Relaxed structures from a DFT study of Sc on Be's site in BeO (P63mc)

They can include metastable forms and reference structures, such as a clean host or a free molecule. Learned potentials proposed many of the starting structures, and made any amorphous part.

A periodic cell (Be51O52Sc, charge -3), relaxed in HSE06 with forces of up to 0.17 eV/Å left:
104
Lattice="6.7271 6.991 0 -2.6908 9.3213 0 4.0363 2.3303 8.741" pbc="T T T"
Be -1.24 8.403 0.079
Be 0.182 10.826 0.073
O 1.34 3.889 1.644
O 4.037 3.886 1.637
O 2.687 6.221 1.627
O 5.379 6.224 1.645
O 0.01 6.189 1.651
O -1.327 8.491 1.709
O 1.343 8.542 1.651
O 6.76 8.531 1.748
O 4.024 8.559 1.65
O 0.053 10.863 1.697
O 2.709 10.885 1.659
O 5.373 10.883 1.656
O 4.026 13.206 1.661
Be 2.687 3.099 2.163
Be 1.354 5.43 2.189
Be 4.035 5.453 2.155
Be 0.018 7.743 2.216
Be 2.693 7.769 2.186
Be 5.399 7.781 2.178
Be -1.328 10.079 2.209
Be 1.374 10.089 2.216
Be 4.045 10.103 2.188
Be 6.731 10.082 2.188
Be 2.682 12.439 2.201
Be 5.38 12.426 2.189
Be 4.034 14.749 2.202
O 4.043 5.49 3.75
O 2.644 3.079 3.757
O 1.356 5.438 3.819
O 0.017 7.746 3.824
O 8.08 7.749 3.831
O 2.703 7.777 3.808
O 5.384 7.775 3.822
O 1.364 10.092 3.832
O 4.052 10.096 3.817
O 6.72 10.101 3.83
O 2.664 12.44 3.845
O 5.393 12.417 3.817
O 4.038 14.747 3.83
Be 3.936 3.94 4.321
Be 5.394 6.215 4.347
Be 1.345 3.885 4.398
Be 2.697 6.226 4.391
Be 1.352 8.545 4.428
Be 4.039 8.537 4.369
Be 6.739 8.539 4.359
Be 0.003 10.861 4.356
Be 2.7 10.87 4.388
Be 5.387 10.869 4.379
Be 4.042 13.197 4.386
Be 6.74 13.205 4.38
Be 5.395 15.521 4.423
O 3.53 4.178 5.752
O 5.379 6.245 5.946
O 9.378 8.558 5.948
O 2.638 6.322 5.998
O 1.354 8.481 5.982
O 4.065 8.518 6.005
O 6.73 8.535 6.004
O 2.808 10.802 5.969
O 5.378 10.846 6.019
O 7.925 10.899 5.999
O 4.154 13.124 5.968
O 6.742 13.204 6.001
O 5.486 15.579 5.976
Be 2.73 3.067 6.508
Be 4.062 5.457 6.493
Be 5.408 7.738 6.524
Be 8.099 7.719 6.507
Be 2.643 7.816 6.534
Be 4.061 10.041 6.546
Be 6.706 10.085 6.547
Be 5.446 12.423 6.542
Be 8.09 12.439 6.51
Be 6.749 14.809 6.502
Be 2.841 12.329 6.7
Be 6.102 4.993 6.759
Be 1.399 10.841 6.755
O 3.972 5.794 8.161
O 8.045 7.713 8.196
O 5.426 7.775 8.191
O 2.64 7.851 8.221
O 4.091 9.972 8.21
O 9.078 9.988 8.161
O 6.656 10.091 8.21
O 5.533 12.425 8.21
O 8.097 12.446 8.201
O 6.732 14.771 8.207
Sc 4.188 3.801 8.28
O 6.703 5.379 8.279
O 3.198 12.126 8.346
O 8.07 17.148 8.284
Be 5.375 6.263 8.738
Be 4.054 8.488 8.727
Be 6.731 8.546 8.711
Be 9.341 8.531 8.736
Be 5.366 10.862 8.731
Be 7.973 10.886 8.731
Be 6.79 13.231 8.728
Be 9.375 13.306 8.736
Be 5.362 15.506 8.692
Be 8.043 15.589 8.712

A periodic cell (Be51O52Sc, charge -4, net moment 1 μB), relaxed in HSE06 with forces of up to 0.15 eV/Å left:
104
Lattice="6.7271 6.991 0 -2.6908 9.3213 0 4.0363 2.3303 8.741" pbc="T T T"
Be 1.355 3.974 0.036
Be 5.3 6.169 0.032
Be 3.927 8.545 0.03
Be 5.344 10.984 0.035
Be -1.264 8.43 0.104
Be 0.136 10.822 0.088
O 4.046 3.888 1.623
O 0.015 6.188 1.647
O 2.689 6.24 1.608
O 2.704 10.861 1.63
O 4.045 13.203 1.628
O 1.36 3.914 1.678
O 5.399 6.205 1.675
O 1.332 8.539 1.651
O 4.004 8.569 1.699
O 0.075 10.88 1.727
O 5.352 10.893 1.704
O -1.336 8.456 1.759
O 6.738 8.55 1.839
Be 2.679 3.095 2.138
Be 4.039 5.475 2.114
Be 2.72 12.413 2.119
Be 1.362 5.444 2.189
Be 0.012 7.736 2.227
Be 2.682 7.777 2.195
Be 5.386 7.776 2.208
Be -1.321 10.073 2.197
Be 1.369 10.087 2.217
Be 4.034 10.104 2.209
Be 6.728 10.105 2.212
Be 5.384 12.432 2.195
Be 4.034 14.735 2.22
O 2.63 3.072 3.708
O 4.036 5.511 3.685
O 2.73 12.4 3.712
O 1.365 5.441 3.819
O 0.023 7.735 3.837
O 8.087 7.744 3.84
O 2.702 7.767 3.818
O 5.377 7.771 3.849
O 1.364 10.076 3.83
O 4.054 10.09 3.833
O 5.406 12.426 3.823
O 4.032 14.746 3.837
O 6.724 10.117 3.857
Be 4.015 3.896 4.015
Be 1.364 3.879 4.377
Be 2.715 6.211 4.373
Be 5.387 6.207 4.371
Be 1.358 8.529 4.439
Be 4.038 8.537 4.387
Be 6.745 8.537 4.364
Be 0.009 10.863 4.368
Be 2.696 10.862 4.376
Be 5.385 10.878 4.389
Be 4.045 13.203 4.374
Be 6.749 13.197 4.402
Be 5.398 15.521 4.431
O 3.912 3.968 5.461
O 2.745 10.829 5.935
O 4.1 13.169 5.936
O 2.704 6.209 5.983
O 5.376 6.247 5.958
O 1.38 8.398 5.981
O 4.056 8.527 6.013
O 6.74 8.547 6.007
O 9.39 8.58 5.954
O 5.38 10.86 6.017
O 8.037 10.887 5.984
O 6.745 13.169 6.019
O 5.515 15.587 5.98
Be 2.32 12.651 6.422
Be 2.899 3.184 6.482
Be 4.067 5.228 6.486
Be 2.679 7.748 6.528
Be 5.404 7.735 6.526
Be 8.128 7.738 6.507
Be 4.005 10.095 6.536
Be 6.744 10.103 6.537
Be 5.374 12.44 6.532
Be 6.757 14.78 6.502
Be 8.146 12.395 6.551
Be 6.084 5.008 6.798
Be 1.391 10.881 6.795
O 8.039 7.695 8.196
O 2.641 7.844 8.206
O 5.438 7.811 8.188
O 4.059 10 8.201
O 6.64 10.121 8.197
O 5.485 12.433 8.197
O 8.095 12.442 8.229
O 6.731 14.758 8.204
O 6.699 5.39 8.29
O 4.009 5.854 8.349
O 9.036 9.922 8.343
O 8.062 17.14 8.281
Sc 4.107 3.845 8.408
O 3.104 12.17 8.561
Be 4.051 8.499 8.709
Be 6.742 8.573 8.69
Be 5.332 10.878 8.716
Be 6.769 13.21 8.71
Be 5.358 15.497 8.672
Be 8.052 15.588 8.684

A periodic cell (Be51O52Sc, charge -5), relaxed in HSE06 with forces of up to 0.11 eV/Å left:
104
Lattice="6.7271 6.991 0 -2.6908 9.3213 0 4.0363 2.3303 8.741" pbc="T T T"
Be 1.378 3.993 0.071
Be 5.307 6.139 0.073
Be -1.28 8.449 0.092
Be 3.92 8.536 0.089
Be 0.112 10.826 0.076
Be 5.346 10.992 0.092
O 4.046 3.884 1.619
O 0.008 6.193 1.641
O 2.691 6.255 1.606
O 1.319 8.543 1.642
O 2.688 10.855 1.608
O 4.053 13.205 1.608
O 1.394 3.942 1.714
O 5.407 6.159 1.719
O -1.344 8.466 1.745
O 3.97 8.586 1.749
O 0.059 10.881 1.716
O 5.316 10.912 1.75
O 6.732 8.554 1.821
Be 2.679 3.097 2.141
Be 4.031 5.472 2.119
Be 2.731 12.401 2.08
Be 1.361 5.464 2.204
Be 0.002 7.744 2.22
Be 2.665 7.785 2.209
Be 5.376 7.771 2.177
Be -1.34 10.082 2.189
Be 1.359 10.092 2.204
Be 4.009 10.115 2.231
Be 6.721 10.118 2.178
Be 5.375 12.442 2.209
Be 4.039 14.723 2.229
O 2.63 3.08 3.705
O 4.018 5.506 3.682
O 2.757 12.377 3.655
O 1.347 5.465 3.817
O 0.012 7.759 3.818
O 2.686 7.774 3.82
O 5.368 7.774 3.836
O 8.075 7.756 3.829
O 1.355 10.085 3.82
O 4.038 10.091 3.849
O 6.708 10.123 3.834
O 5.387 12.434 3.821
O 4.035 14.736 3.842
Be 4.042 3.88 3.946
Be 1.334 3.904 4.366
Be 2.692 6.216 4.374
Be 5.386 6.214 4.367
Be 1.342 8.531 4.439
Be 4.03 8.535 4.386
Be 6.732 8.55 4.354
Be -0.001 10.875 4.365
Be 2.685 10.863 4.375
Be 5.377 10.887 4.386
Be 4.029 13.195 4.376
Be 6.724 13.218 4.439
Be 5.393 15.533 4.435
O 4.072 3.882 5.384
O 2.754 6.218 5.946
O 5.413 6.273 5.936
O 9.389 8.596 5.941
O 2.727 10.819 5.941
O 8 10.883 5.931
O 1.371 8.39 5.976
O 4.051 8.53 6.013
O 6.731 8.571 5.999
O 5.356 10.867 6.012
O 4.01 13.143 5.951
O 6.581 13.261 5.975
O 5.504 15.632 5.975
Be 3.018 3.253 6.399
Be 4.021 5.098 6.407
Be 2.426 12.614 6.423
Be 2.664 7.719 6.514
Be 5.407 7.741 6.516
Be 8.126 7.77 6.5
Be 3.996 10.09 6.529
Be 6.742 10.138 6.517
Be 5.358 12.471 6.511
Be 6.729 14.757 6.471
Be 6.035 5.053 6.801
Be 1.36 10.894 6.799
Be 8.765 12.01 6.798
O 8.041 7.694 8.195
O 2.642 7.833 8.197
O 5.447 7.822 8.184
O 4.048 10.007 8.201
O 6.643 10.136 8.19
O 5.463 12.431 8.193
O 6.729 14.755 8.201
O 6.697 5.397 8.289
O 8.125 12.419 8.284
O 8.058 17.134 8.278
Sc 4.033 3.882 8.37
O 4.03 5.866 8.545
O 3.054 12.2 8.53
O 9.038 9.894 8.555
Be 4.049 8.494 8.703
Be 6.755 8.59 8.683
Be 5.329 10.882 8.703
Be 6.775 13.195 8.66
Be 5.36 15.493 8.655
Be 8.053 15.58 8.662

A periodic cell (Be51O52Sc, charge +1), relaxed in DD-RSH-CAM with forces of up to 0.13 eV/Å left:
104
Lattice="6.7271 6.991 0 -2.6908 9.3213 0 4.0363 2.3303 8.741" pbc="T T T"
Be 1.392 3.981 0
Be 5.304 6.126 0.002
Be 2.686 6.223 0
Be 0.116 10.853 0.001
Be 2.718 10.883 0.004
Be 5.344 10.986 -0.001
Be 1.336 13.179 0.003
Be 4.018 13.226 0.005
O 0.001 6.215 1.646
O -1.344 8.547 1.644
O 1.345 8.544 1.646
O 4.036 8.546 1.643
O 5.389 10.882 1.645
O 1.345 3.884 1.65
O 4.031 3.876 1.657
O 2.692 6.215 1.655
O 5.37 6.215 1.651
O 0.002 10.868 1.651
O 2.701 10.877 1.654
O 4.03 13.213 1.655
O 6.725 8.544 1.828
Be 2.695 3.105 2.193
Be 1.344 5.448 2.188
Be 4.024 5.427 2.195
Be 0.008 7.763 2.189
Be 2.684 7.767 2.188
Be 1.359 10.09 2.187
Be 4.041 10.102 2.187
Be 2.689 12.429 2.189
Be 5.383 12.442 2.188
Be 4.034 14.76 2.186
Be 5.34 7.748 2.254
Be -1.309 10.074 2.253
Be 6.726 10.143 2.253
O 1.347 5.442 3.827
O 0.001 7.765 3.832
O 2.688 7.772 3.829
O 1.349 10.096 3.826
O 4.043 10.095 3.829
O 5.383 12.432 3.828
O 4.039 14.764 3.826
O 2.693 3.107 3.855
O 4.035 5.426 3.855
O 5.367 7.761 3.861
O 8.085 7.755 3.861
O 6.725 10.117 3.861
O 2.685 12.431 3.852
Be 1.338 3.9 4.367
Be 4.036 3.88 4.371
Be 2.681 6.226 4.354
Be 5.391 6.213 4.367
Be 1.342 8.545 4.364
Be 4.028 8.544 4.377
Be 6.728 8.547 4.375
Be 0.007 10.86 4.367
Be 2.695 10.86 4.351
Be 5.374 10.885 4.376
Be 4.048 13.212 4.351
Be 6.729 13.208 4.363
Be 5.387 15.524 4.377
O 2.679 6.239 5.995
O 5.402 6.226 6
O 4.036 8.541 6.02
O 9.409 8.524 6
O 1.336 8.554 6.015
O 6.731 8.55 6.02
O 2.695 10.85 5.993
O 5.372 10.88 6.019
O 8.053 10.888 6.001
O 4.063 13.207 5.992
O 6.739 13.208 6.015
O 5.378 15.521 6.021
O 4.036 3.884 6.155
Be 4.037 5.546 6.487
Be 8.058 7.743 6.546
Be 2.677 7.795 6.545
Be 5.392 7.784 6.546
Be 9.325 10.046 6.49
Be 1.34 10.098 6.538
Be 4.044 10.082 6.546
Be 6.707 10.101 6.545
Be 2.786 12.373 6.482
Be 5.41 12.429 6.545
Be 8.077 12.438 6.538
Be 4.041 14.751 6.541
Be 6.728 14.758 6.55
O 4.037 5.725 8.124
O 9.171 9.955 8.126
O 2.941 12.286 8.121
O 6.709 5.41 8.208
O 8.035 7.711 8.204
O 2.66 7.828 8.202
O 5.405 7.806 8.202
O 4.058 10.059 8.199
O 6.681 10.097 8.2
O 5.451 12.426 8.204
O 8.104 12.426 8.205
O 6.728 14.76 8.207
O 8.061 17.119 8.206
Sc 4.036 3.88 8.617
Be 4.046 8.545 8.738
Be 2.754 10.787 8.74
Be 5.376 10.866 8.738
Be 7.965 10.866 8.738

A periodic cell (Be51O52Sc, net moment 1 μB), relaxed in DD-RSH-CAM with forces of up to 0.25 eV/Å left:
104
Lattice="6.7271 6.991 0 -2.6908 9.3213 0 4.0363 2.3303 8.741" pbc="T T T"
Be 2.734 10.88 0.002
Be 1.329 13.171 0.001
Be 4.021 13.237 0.002
O 0.002 6.214 1.649
O -1.341 8.543 1.647
O 1.342 8.546 1.65
O 4.03 8.545 1.647
O 5.386 10.886 1.647
O 1.349 3.885 1.654
O 4.032 3.874 1.658
O 2.694 6.216 1.657
O 5.367 6.21 1.654
O 0.005 10.87 1.653
O 2.703 10.88 1.655
O 4.03 13.215 1.654
O 6.718 8.538 1.893
Be 2.69 3.102 2.189
Be 1.344 5.44 2.185
Be 4.028 5.427 2.196
Be 0.002 7.767 2.186
Be 2.686 7.769 2.187
Be -1.346 10.089 2.234
Be 1.352 10.095 2.184
Be 4.045 10.1 2.18
Be 6.722 10.102 2.23
Be 2.689 12.431 2.191
Be 5.385 12.436 2.183
Be 4.035 14.766 2.179
Be 5.365 7.761 2.253
O 1.346 5.443 3.827
O 0.003 7.766 3.834
O 2.687 7.772 3.832
O 1.35 10.095 3.825
O 4.043 10.096 3.829
O 5.386 12.433 3.828
O 4.04 14.765 3.824
O 2.693 3.106 3.855
O 4.034 5.426 3.855
O 5.359 7.757 3.875
O 8.091 7.752 3.869
O 6.724 10.122 3.869
O 2.688 12.431 3.851
Be 1.335 3.897 4.367
Be 4.035 3.88 4.396
Be 2.682 6.223 4.358
Be 5.389 6.213 4.372
Be 1.343 8.546 4.365
Be 4.029 8.544 4.379
Be 6.729 8.548 4.365
Be 0.004 10.86 4.367
Be 2.695 10.863 4.354
Be 5.378 10.884 4.374
Be 4.049 13.213 4.353
Be 6.731 13.209 4.364
Be 5.387 15.529 4.375
O 2.676 6.243 5.991
O 5.41 6.229 5.997
O 4.035 8.542 6.023
O 9.408 8.518 5.996
O 1.337 8.556 6.015
O 6.732 8.551 6.021
O 2.696 10.847 5.99
O 5.37 10.881 6.02
O 8.047 10.89 5.996
O 4.072 13.211 5.984
O 6.743 13.21 6.014
O 5.382 15.52 6.02
O 4.037 3.883 6.132
Be 4.038 5.556 6.525
Be 8.058 7.742 6.548
Be 9.313 10.038 6.511
Be 1.34 10.107 6.545
Be 6.705 10.102 6.549
Be 2.797 12.369 6.515
Be 8.084 12.434 6.544
Be 4.041 14.749 6.544
Be 2.677 7.794 6.553
Be 5.394 7.782 6.552
Be 4.042 10.084 6.553
Be 5.412 12.432 6.55
Be 6.731 14.759 6.553
O 4.056 5.795 8.105
O 9.075 9.905 8.108
O 3.022 12.269 8.099
O 6.715 5.41 8.203
O 8.025 7.69 8.205
O 2.653 7.839 8.203
O 5.415 7.821 8.204
O 4.06 10.051 8.201
O 6.657 10.101 8.202
O 5.475 12.431 8.204
O 8.115 12.422 8.203
O 6.733 14.761 8.208
O 8.058 17.131 8.205
Sc 4.003 3.85 8.547
Be 5.408 6.306 8.736
Be 4.046 8.546 8.736
Be 9.323 8.464 8.737
Be 6.721 8.554 8.74
Be 2.764 10.826 8.734
Be 5.37 10.871 8.737
Be 7.961 10.851 8.734
Be 4.145 13.173 8.735
Be 9.419 13.305 8.734

A periodic cell (Be51O52Sc, charge -1, net moment 2 μB), relaxed in DD-RSH-CAM:
104
Lattice="6.7271 6.991 0 -2.6908 9.3213 0 4.0363 2.3303 8.741" pbc="T T T"
Be 1.365 3.988 0.002
Be 5.369 10.998 0.004
Be 1.321 13.164 0.001
O 0.003 6.209 1.65
O -1.341 8.533 1.649
O 1.339 8.545 1.649
O 4.028 8.548 1.646
O 1.356 3.897 1.656
O 4.034 3.873 1.656
O 2.7 6.222 1.653
O 5.369 6.208 1.651
O 0.013 10.867 1.651
O 2.703 10.879 1.653
O 5.377 10.895 1.657
O 4.026 13.216 1.654
O 6.73 8.554 1.869
Be 2.687 3.099 2.183
Be 1.351 5.442 2.184
Be 4.035 5.431 2.192
Be -0.001 7.765 2.185
Be 2.692 7.773 2.182
Be 5.392 7.777 2.202
Be -1.357 10.101 2.202
Be 1.35 10.096 2.181
Be 4.047 10.098 2.178
Be 6.727 10.094 2.206
Be 2.689 12.43 2.189
Be 5.381 12.436 2.185
Be 4.032 14.769 2.176
O 2.683 3.098 3.833
O 1.348 5.445 3.824
O 4.032 5.426 3.841
O 0.002 7.763 3.834
O 2.687 7.773 3.829
O 1.351 10.091 3.821
O 4.044 10.093 3.828
O 2.692 12.425 3.834
O 5.386 12.434 3.828
O 4.036 14.761 3.823
O 8.086 7.747 3.86
O 5.361 7.758 3.86
O 6.721 10.123 3.861
Be 1.336 3.892 4.363
Be 4.028 3.869 4.401
Be 2.69 6.218 4.364
Be 5.381 6.212 4.369
Be 1.343 8.545 4.367
Be 4.035 8.54 4.374
Be 6.727 8.545 4.352
Be -0.001 10.858 4.362
Be 2.694 10.864 4.358
Be 5.379 10.881 4.373
Be 4.043 13.21 4.356
Be 6.733 13.205 4.368
Be 5.379 15.527 4.376
O 4.018 3.844 6.03
O 2.675 6.24 5.989
O 5.406 6.229 5.994
O 4.036 8.537 6.02
O 9.404 8.504 5.985
O 1.334 8.551 6.012
O 6.732 8.551 6.014
O 2.695 10.837 5.983
O 5.368 10.879 6.019
O 8.04 10.891 5.986
O 4.073 13.206 5.98
O 6.743 13.208 6.014
O 5.374 15.514 6.021
Be 9.33 10.047 6.529
Be 1.338 10.113 6.546
Be 6.712 10.103 6.549
Be 2.778 12.385 6.546
Be 4.046 5.529 6.58
Be 8.06 7.741 6.55
Be 2.677 7.785 6.556
Be 5.396 7.777 6.552
Be 4.035 10.083 6.556
Be 5.407 12.431 6.553
Be 8.1 12.426 6.552
Be 4.013 14.733 6.56
Be 6.725 14.757 6.553
O 4.033 5.917 8.131
O 9.045 9.88 8.093
O 3.08 12.194 8.102
O 6.708 5.401 8.216
O 8.026 7.677 8.206
O 5.439 7.836 8.204
O 2.629 7.866 8.205
O 4.068 10.022 8.204
O 6.657 10.112 8.201
O 5.488 12.432 8.205
O 8.115 12.431 8.207
O 6.727 14.759 8.208
O 8.052 17.128 8.203
Sc 4.046 3.901 8.407
Be 4.051 8.53 8.731
Be 9.328 8.488 8.732
Be 6.738 8.566 8.732
Be 2.765 10.811 8.735
Be 7.991 10.845 8.727
Be 5.367 10.869 8.73
Be 4.133 13.151 8.735
Be 6.776 13.206 8.74
Be 8.044 15.583 8.739

A periodic cell (Be51O52Sc, charge -2, net moment 1 μB), relaxed in DD-RSH-CAM with forces of up to 0.22 eV/Å left:
104
Lattice="6.7271 6.991 0 -2.6908 9.3213 0 4.0363 2.3303 8.741" pbc="T T T"
Be 1.343 3.953 0.007
Be -1.236 8.413 0.056
Be 0.173 10.817 0.067
O 2.696 6.224 1.641
O 5.38 6.22 1.636
O 4.035 8.557 1.636
O 1.343 3.894 1.653
O 4.038 3.886 1.652
O 0.011 6.197 1.653
O -1.33 8.498 1.689
O 1.348 8.548 1.653
O 0.044 10.864 1.69
O 2.711 10.889 1.664
O 5.37 10.889 1.656
O 4.027 13.214 1.662
O 6.757 8.533 1.76
Be 2.685 3.103 2.172
Be 1.355 5.436 2.186
Be 4.038 5.445 2.178
Be 0.017 7.752 2.207
Be 2.699 7.775 2.18
Be 5.403 7.78 2.179
Be -1.337 10.083 2.207
Be 1.371 10.099 2.209
Be 4.045 10.107 2.187
Be 6.725 10.082 2.179
Be 2.682 12.444 2.211
Be 5.384 12.43 2.188
Be 4.037 14.758 2.2
O 2.637 3.089 3.782
O 1.35 5.444 3.818
O 4.03 5.467 3.796
O 0.029 7.763 3.83
O 2.696 7.79 3.817
O 5.373 7.776 3.823
O 8.076 7.757 3.834
O 1.362 10.108 3.84
O 4.036 10.109 3.833
O 6.704 10.104 3.827
O 5.398 12.428 3.818
O 4.041 14.758 3.83
O 2.67 12.45 3.862
Be 1.31 3.892 4.355
Be 3.931 3.917 4.383
Be 2.693 6.234 4.382
Be 5.391 6.22 4.356
Be 4.039 8.549 4.369
Be 6.726 8.541 4.353
Be 1.357 8.562 4.386
Be -0.011 10.87 4.351
Be 2.694 10.906 4.397
Be 5.377 10.879 4.372
Be 4.056 13.212 4.381
Be 6.743 13.215 4.37
Be 5.395 15.535 4.419
O 3.572 4.033 5.872
O 5.381 6.258 5.949
O 2.634 6.309 5.984
O 4.048 8.543 6.01
O 6.723 8.544 6.005
O 9.399 8.548 5.97
O 1.37 8.599 6.019
O 2.723 10.87 6.02
O 5.365 10.863 6.021
O 7.912 10.895 5.978
O 4.2 13.143 5.971
O 6.767 13.231 6.002
O 5.505 15.593 5.973
Be 4.113 5.407 6.532
Be 5.401 7.747 6.532
Be 8.073 7.718 6.518
Be 2.678 7.797 6.549
Be 6.675 10.087 6.547
Be 9.234 10.077 6.452
Be 1.35 10.171 6.548
Be 8.095 12.457 6.519
Be 6.722 14.804 6.529
Be 4.043 10.074 6.555
Be 5.474 12.436 6.551
Be 2.965 12.394 6.703
Be 6.153 5.041 6.758
O 9.115 9.962 8.092
O 3.988 5.837 8.16
O 8.043 7.708 8.2
O 5.435 7.793 8.198
O 2.637 7.86 8.217
O 4.094 9.978 8.208
O 6.669 10.095 8.208
O 5.539 12.429 8.215
O 8.112 12.438 8.197
O 6.739 14.774 8.211
O 8.066 17.144 8.218
Sc 4.178 3.84 8.277
O 6.713 5.386 8.289
O 3.185 12.123 8.289
Be 4.062 8.498 8.731
Be 6.736 8.549 8.722
Be 9.343 8.517 8.716
Be 5.378 10.863 8.734
Be 8 10.868 8.714
Be 6.798 13.224 8.736
Be 9.39 13.312 8.738
Be 5.361 15.507 8.713
Be 8.047 15.585 8.739

A periodic cell (Be51O52Sc, charge -3), relaxed in DD-RSH-CAM with forces of up to 0.27 eV/Å left:
104
Lattice="6.7271 6.991 0 -2.6908 9.3213 0 4.0363 2.3303 8.741" pbc="T T T"
Be -1.234 8.407 0.082
Be 0.183 10.822 0.075
O 1.339 3.89 1.644
O 4.037 3.887 1.64
O 2.685 6.219 1.627
O 5.378 6.225 1.646
O 0.009 6.19 1.652
O -1.326 8.489 1.712
O 1.346 8.541 1.653
O 4.022 8.56 1.653
O 0.056 10.864 1.698
O 2.709 10.885 1.661
O 5.371 10.884 1.659
O 4.026 13.206 1.665
O 6.76 8.531 1.755
Be 2.686 3.099 2.163
Be 1.351 5.429 2.19
Be 4.035 5.454 2.156
Be 0.018 7.744 2.217
Be 2.694 7.768 2.188
Be 5.398 7.78 2.181
Be -1.326 10.08 2.213
Be 1.374 10.09 2.219
Be 4.043 10.104 2.189
Be 6.73 10.083 2.191
Be 2.683 12.438 2.203
Be 5.379 12.425 2.19
Be 4.035 14.748 2.203
O 4.042 5.491 3.747
O 2.643 3.08 3.754
O 1.356 5.438 3.819
O 0.017 7.744 3.821
O 2.705 7.776 3.808
O 5.386 7.776 3.822
O 8.08 7.751 3.829
O 1.364 10.091 3.834
O 4.052 10.094 3.819
O 6.718 10.101 3.831
O 2.666 12.439 3.846
O 5.393 12.416 3.819
O 4.038 14.748 3.832
Be 3.928 3.943 4.319
Be 5.393 6.216 4.347
Be 1.342 3.886 4.398
Be 2.697 6.226 4.391
Be 1.354 8.541 4.427
Be 4.04 8.536 4.369
Be 6.739 8.54 4.36
Be 0.003 10.862 4.355
Be 2.701 10.869 4.39
Be 5.386 10.868 4.379
Be 4.042 13.197 4.388
Be 6.74 13.205 4.379
Be 5.4 15.524 4.421
O 3.517 4.183 5.741
O 5.375 6.244 5.945
O 9.378 8.566 5.946
O 2.638 6.321 5.999
O 1.358 8.464 5.974
O 4.066 8.518 6.005
O 6.729 8.534 6.003
O 2.812 10.802 5.972
O 5.378 10.844 6.019
O 7.92 10.899 5.998
O 4.157 13.122 5.971
O 6.74 13.201 6
O 5.504 15.59 5.967
Be 2.73 3.072 6.497
Be 4.058 5.451 6.481
Be 5.407 7.737 6.52
Be 8.104 7.722 6.502
Be 2.642 7.811 6.528
Be 4.061 10.039 6.544
Be 6.705 10.086 6.543
Be 5.447 12.423 6.54
Be 8.086 12.44 6.506
Be 6.753 14.811 6.495
Be 2.85 12.326 6.7
Be 6.101 4.991 6.759
Be 1.401 10.847 6.754
O 3.967 5.791 8.166
O 8.046 7.715 8.196
O 5.424 7.774 8.192
O 2.64 7.851 8.221
O 4.091 9.972 8.213
O 9.079 9.992 8.164
O 6.655 10.089 8.21
O 5.532 12.426 8.212
O 8.095 12.447 8.202
O 6.732 14.772 8.207
Sc 4.2 3.794 8.293
O 6.704 5.38 8.28
O 8.072 17.149 8.284
O 3.197 12.129 8.356
Be 5.37 6.265 8.738
Be 4.053 8.491 8.726
Be 6.729 8.544 8.71
Be 9.339 8.532 8.736
Be 5.369 10.859 8.732
Be 7.972 10.882 8.73
Be 6.789 13.23 8.726
Be 9.375 13.307 8.734
Be 5.363 15.508 8.692
Be 8.044 15.589 8.711

A periodic cell (Be51O52Sc, charge -4, net moment 1 μB), relaxed in DD-RSH-CAM with forces of up to 0.22 eV/Å left:
104
Lattice="6.7271 6.991 0 -2.6908 9.3213 0 4.0363 2.3303 8.741" pbc="T T T"
Be 5.297 6.167 0.046
Be 3.926 8.539 0.041
Be 5.347 10.987 0.046
Be 1.352 3.982 0.05
Be -1.266 8.438 0.115
Be 0.128 10.82 0.1
O 4.047 3.889 1.627
O 0.016 6.185 1.65
O 2.692 6.243 1.609
O 2.702 10.861 1.633
O 4.045 13.2 1.631
O 1.369 3.92 1.689
O 5.4 6.195 1.687
O 1.33 8.538 1.653
O 3.996 8.573 1.711
O 0.083 10.887 1.735
O 5.343 10.898 1.717
O -1.337 8.444 1.768
O 6.735 8.552 1.837
Be 2.682 3.097 2.142
Be 4.041 5.475 2.117
Be 2.721 12.41 2.12
Be 1.365 5.446 2.191
Be 0.01 7.732 2.229
Be 2.681 7.78 2.198
Be 5.386 7.775 2.206
Be -1.321 10.072 2.186
Be 1.368 10.088 2.219
Be 4.031 10.105 2.213
Be 6.726 10.107 2.208
Be 5.382 12.431 2.198
Be 4.036 14.729 2.225
O 2.633 3.076 3.706
O 4.034 5.509 3.682
O 2.73 12.397 3.709
O 1.365 5.443 3.821
O 0.027 7.731 3.835
O 8.087 7.746 3.834
O 2.705 7.764 3.819
O 5.38 7.772 3.847
O 1.364 10.072 3.83
O 4.052 10.089 3.836
O 5.406 12.427 3.825
O 4.035 14.743 3.839
O 6.723 10.117 3.853
Be 4.018 3.896 4.005
Be 1.359 3.879 4.367
Be 2.715 6.212 4.366
Be 5.393 6.21 4.361
Be 1.36 8.521 4.436
Be 4.041 8.536 4.383
Be 6.746 8.537 4.359
Be 0.008 10.861 4.358
Be 2.695 10.854 4.378
Be 5.384 10.877 4.385
Be 4.049 13.203 4.376
Be 6.749 13.197 4.401
Be 5.406 15.525 4.426
O 3.921 3.965 5.445
O 5.372 6.246 5.947
O 9.39 8.592 5.943
O 2.742 10.815 5.931
O 4.104 13.173 5.934
O 2.706 6.202 5.977
O 1.386 8.372 5.97
O 4.056 8.525 6.011
O 6.739 8.545 6.002
O 5.383 10.858 6.013
O 8.038 10.886 5.976
O 6.744 13.165 6.016
O 5.541 15.602 5.966
Be 2.9 3.188 6.423
Be 4.062 5.231 6.426
Be 2.312 12.662 6.402
Be 2.68 7.741 6.525
Be 5.403 7.733 6.522
Be 8.136 7.742 6.502
Be 4.004 10.094 6.531
Be 6.745 10.102 6.531
Be 5.375 12.442 6.528
Be 6.764 14.78 6.498
Be 8.145 12.391 6.552
Be 6.085 5.011 6.8
Be 1.393 10.884 6.795
O 8.04 7.696 8.196
O 2.643 7.843 8.207
O 5.435 7.814 8.188
O 4.055 10.01 8.203
O 6.643 10.121 8.194
O 5.472 12.431 8.2
O 8.092 12.441 8.233
O 6.729 14.758 8.206
O 6.695 5.392 8.293
O 8.06 17.142 8.284
Sc 4.091 3.855 8.391
O 4.012 5.847 8.408
O 9.043 9.922 8.402
O 3.073 12.188 8.62
Be 4.05 8.507 8.709
Be 6.74 8.572 8.689
Be 5.337 10.875 8.716
Be 6.765 13.207 8.709
Be 5.355 15.499 8.671
Be 8.054 15.588 8.683
